Computed values

Sc4InN5 (space group Immm), +1.5% biaxial strain in the (001) plane by DFT-PBEsol => volume per atom 11.7 Å^3/atom
hexagonal cesium magnesium trichloride (space group P63/mmc, No. 194), +0.5% isotropic strain within the (0001) plane by DFT-PBE => volume per atom 30.3 Å^3/atom
orthorhombic HfZrTi2NbN5 (space group Imm2, No. 44), uniaxial strain ε = -1% along [010] by DFT (r2SCAN) => volume per atom 10.7 Å^3/atom
monoclinic FeNiO2 (space group C2/m, No. 12) by revPBE => volume per atom 9.9 Å^3/atom
cubic perovskite BZO, +2% isotropic strain within the (110) plane by AM05 => volume per atom 15.2 Å^3/atom; vs experiment: unstrained BaZrO3 (Pm-3m): volume = 14.73 Å³/atom (diffraction)
4H-silicon carbide (space group P63mc, No. 186), starting from P63mc structure 1 by PET-OMAD-S (machine-learned potential) => volume per atom 10.4 Å^3/atom; vs experiment: SiC (R3m): volume = 10.33 Å³/atom (diffraction)
W4S3Se5 (space group P3m1), P3m1 order with 10% unlike pairs by PET-OMAD-S+D3(BJ) (machine-learned potential) => volume per atom 17.9 Å^3/atom
ZrSiC2 (space group P63mc) by MACE-MPA-0 (machine-learned potential) => volume per atom 13.3 Å^3/atom
GeSi7C8 (space group Pm) by PET-OMAD-S (machine-learned potential) => volume per atom 10.5 Å^3/atom
cubic Ru3Rh (space group Pm-3m, No. 221), +3% isotropic strain within the (110) plane by DFT (r2SCAN) => volume per atom 14.2 Å^3/atom
TiNbSiGe (space group Pmm2) by PET-OMAD-S (machine-learned potential) => volume per atom 15.6 Å^3/atom
monoclinic TaSbSe5 (space group P2/m, No. 10) by MACE-MPA-0 (machine-learned potential) => volume per atom 30.3 Å^3/atom
trigonal Cd4Zn2S5Te (space group P3m1, No. 156), external pressure of 2 GPa by PBEsol+D3 => volume per atom 23.2 Å^3/atom
Sc3LaB (space group Pm-3m) by MACE-MPA-0 (machine-learned potential) => volume per atom 22.6 Å^3/atom
tetragonal Mn2FeNi9 (space group P4/mmm, No. 123) by MEAM (force field) => volume per atom 11.3 Å^3/atom
monoclinic MgZn2O3 (space group Cm, No. 8), -2% isotropic strain within the (001) plane by DFT-PBE => volume per atom 12.1 Å^3/atom